{"formula": "α-quartz SiO2", "xc": "DFT (LDA)", "computed band gap [eV]": 5.85, "lab value": "band gap 9.0 eV (quartz, approximate)"}
{"formula": "Cl3 Cs4 F1", "sg": "Pm-3m, No. 221", "xc": "HSE06@PBE", "computed band gap [eV]": 6.32}
{"formula": "BeZnS2 (beryllium zinc sulfide)", "sg": "P3m1, No. 156", "case": "ε_[0001] = -1%, uniaxial", "xc": "PBE0@PBE", "computed band gap [eV]": 5.00}
{"formula": "rock-salt CaS", "sg": "Fm-3m", "case": "at 1 GPa", "xc": "GW (G0W0@LDA)", "computed band gap [eV]": 4.07, "lab value": "CaS (Fm-3m) at ambient pressure: band gap 4.41 eV"}
{"formula": "hexagonal close-packed Ti", "case": "(0001) in-plane biaxial strain of +1.6%, no out-of-plane cell relaxation", "xc": "DFT-r2SCAN", "computed band gap [eV]": 0.00, "lab value": "unstrained Ti (P63/mmc): band gap 0 eV (a metal, no gap)"}
{"formula": "O4 Pb1 Si1", "sg": "I41md, No. 109", "xc": "DFT (LDA)", "computed band gap [eV]": 0.67}
{"formula": "zinc-blende BP", "sg": "F-43m", "case": "at 10 GPa", "xc": "PBE0", "computed band gap [eV]": 2.61, "lab value": "BP (zincblende, F-43m) at ambient pressure: band gap 2.1 eV (300 K)"}
{"formula": "alpha-GeTe", "sg": "R3m", "case": "+1.6% biaxial strain in the (0001) plane", "xc": "DFT-PBE", "computed band gap [eV]": 0.61, "lab value": "unstrained GeTe (R3m): optical gap 0.8 eV (crystalline, approximate absorption edge, probably Burstein-shifted above the true gap)"}
{"formula": "cubic BAs", "case": "biaxially strained by +2.4% in the (110) plane", "xc": "GW (G0W0@PBE)", "computed band gap [eV]": 1.59, "lab value": "unstrained BAs (cubic (zinc blende), F-43m): band gap 1.82 eV (single crystal, 300 K, UV-visible absorption)"}
{"formula": "wurtzite CdTe", "sg": "P63mc", "xc": "rev-vdW-DF2", "computed band gap [eV]": 0.51, "lab value": "CdTe (P63mc): band gap 1.47 eV (film, UV-Vis absorption)"}
{"formula": "AlAs (aluminum arsenide)", "case": "ε_[001] = -1%, uniaxial", "xc": "DFT-PBEsol", "computed band gap [eV]": 1.24, "lab value": "unstrained AlAs (cubic, F-43m): band gap 2.16 eV (indirect)"}
{"formula": "Mo-Al compound Mo3Al", "sg": "Pm-3m, No. 221", "xc": "DFT (LDA)", "computed band gap [eV]": 0.00, "lab value": "Mo3Al (A15, Pm-3n): band gap 0 eV (a metal, no gap)"}